Ca36N11HTe18 in C2 | r2SCAN | V/N 25.1 Å3/atom
Pb18PdZr5Ti12O54 in Pm | r2SCAN | V/N 13.4 Å3/atom
MgAgAs-type ScAuSn | r2SCANh | V/N 22.4 Å3/atom [experiment: volume 22.04 Å³/atom (diffraction)]
ScGe2Te4 in R-3m, no spin | r2SCAN+rVV10 | V/N 28.6 Å3/atom